DFT results

* O<sub>4</sub>SrTm<sub>2</sub> (space group Pnma): DFT-r2SCAN volume 14.0 Å³/atom [lab value: volume = 14.26 Å³/atom (diffraction)]
* C<sub>2</sub>Nb<sub>2</sub>V (space group R-3m), (01-15) slab: DFT-r2SCAN E<sub>vac</sub> − E<sub>F</sub> 4.27 eV